Computed values

Cd4 Hg1 S2 Se1 Te2 [Cm] was studied in r²SCAN, where its formation enthalpy equals -0.57 eV/atom. hexagonal diamond Si [P63/mmc] was studied in vdW-DF-C09, where its theoretical widest band gap in the vicinity of the Fermi level equals 0.366 eV and its theoretical E$_{gap}$ (HOMO-LUMO) equals 0.366 eV. As measured, Si (P63/mmc) has a band gap of 1.2 eV (4-layer polytype, optical transmission). $\mathrm{Ba_{i}}^{0}$ in Ba3 In2 O5 Se1 [P4/mmm] (33-atom cell, from the pure elements) was studied in HSE06 (remark: doubtful: it includes the strain energy of another functional's geometry), where its ΔE$_{f}$ equals 5.06 eV. Within vdW-DF-C09, a (110)-oriented surface of Hf1 Ir1 Pd1 Sc1 [F-43m] (4.6 Å film) is found to have a vacuum work function of 3.41 eV. Within GW (G0W0 from PBE), SrAl$_{2}$S$_{4}$ (strontium thioaluminate) [Cccm] is found to have a theoretical VBM–CBM gap of 5.30 eV. Within DD-r2SCANH, O8 P2 Rb1 Ta1 [C2/m] is found to have a theoretical widest band gap in the vicinity of the Fermi level of 7.175 eV and a theoretical E$_{gap}$ (HOMO-LUMO) of 7.175 eV. $\mathrm{Hg_{Al}}$ (5-fold site) in andalusite (Al$_{2}$SiO$_{5}$) (1 in 8) was studied in HSE06, where its theoretical widest band gap in the vicinity of the Fermi level equals 3.402 eV, its theoretical E$_{gap}$ (HOMO-LUMO) equals 1.736 eV, its total spin moment m$_{s}$ of the cell equals 1 μ_B and its largest on-site spin moment equals 0.313 μ_B. Measurements on undoped Al2SiO5 (andalusite, Pnnm) find a band gap of 9.2 eV (300 K, normal-incidence specular reflectance). Within PET-OMat-S (machine-learned potential), Ge2 P4 Ru1 Sn2 [P1] is found to have an arithmetic mean of the Voigt and Reuss shear moduli of 52.21 GPa, a VRH Young's modulus of 130.1 GPa, a highest Γ-point phonon frequency of the simulation cell of 367.2 1/cm, a ΔH$_{mix}$ relative to Ge$_{4}$RuP$_{4}$ (P1) and Sn$_{4}$RuP$_{4}$ (P1) of 34.94 meV/atom, a ν (Hill average) of 0.246 and a polycrystalline P-wave velocity of 5.330 km s⁻¹. Within MS-PBEl, a (100)-oriented surface of Au1 Hf2 Ni2 [P4/mbm] (3.5 Å film) is found to have a vacuum work function of 3.86 eV. B4 Nb2 Ta1 [Immm] was studied in SCAN, where its theoretical VBM–CBM gap equals 0.00 eV. Within HSE06, δ-Al3Ni2 [P-3m1] is found to have an electronic DOS in a window of about ±0.4 eV centered on the Fermi energy of 0.199 states/eV per atom. Lu substituting for La in orthorhombic LaYO3 [Pnma] (25% Lu) was studied in HSE06, where its theoretical widest band gap in the vicinity of the Fermi level equals 6.022 eV and its theoretical E$_{gap}$ (HOMO-LUMO) equals 6.022 eV. Within PBEsol, $\mathrm{Sn_{Al}}$ in AlB$_{2}$ (aluminum diboride) [P6/mmm] (1 in 8) is found to have an energy of substitution of 3.37 eV. Lu2AlGaC2 [Pm] was studied in optB88-vdW (remark: doubtful: it includes the strain energy of another functional's geometry), where its ΔH$_{mix}$ relative to LuAlC (Cmcm) and LuGaC (Cmcm) equals -4.212 meV/atom. Ba4 Ca1 Te5 [R-3m] was studied in r2SCAN+SOC (remark: doubtful: it includes the strain energy of another functional's geometry), where its formation enthalpy equals -2.06 eV/atom. Within r²SCAN, Sb substituting for Te in a sheet of WTe2 (1 in 24) (remark: doubtful) is found to have a vacuum work function of 5.03 eV. Within LDA, a neutral S-on-Se antisite (site 1 of 3) in TaSn2S3Se3 [P3m1] (36-atom cell) is found to have an electronic DOS in a window of about ±0.4 eV centered on the Fermi energy of 0.246 states/eV per atom. $\mathrm{N_{i}}^{0}$ in Bi1 Mg15 [P-6m2] (32-atom cell, Bi-rich) was studied in PBEsol, where its ΔE$_{f}$ equals -1.73 eV. $\mathrm{Si_{N}}$ (site 3 of 4) in Ga3 N2 P1 [Cm] (1 in 12) was studied in PBEsol, where its theoretical E$_{gap}$ (HOMO-LUMO) equals 0.000 eV. Y3FeAg [P21/m] was studied in vdW-DF2, where its electronic DOS in a window of about ±0.2 eV centered on the Fermi energy equals 1.181 states/eV per atom. The (010) surface of Ag2MnCr2S6 [C2/m] (15.4 Å film) was studied in PBEsol, where its surface energy per unit area equals 0.67 J/m². A (100)-oriented surface of Mo1 Si1 Ta1 [Pnma] (13.6 Å film) was studied in r²SCAN, where its theoretical VBM–CBM gap equals 0.00 eV. Within PBEsol, a (110)-oriented surface of Hf1 Mo1 Zn1 Zr1 [F-43m] (4.7 Å film) is found to have an electronic DOS in a window of about ±0.2 eV centered on the Fermi energy of 1.344 states/eV per atom. Within PET-MAD-S 1.6 (machine-learned potential), Cd4 Hg1 Se1 Te4 [Cm] is found to have a formation enthalpy of -0.53 eV/atom.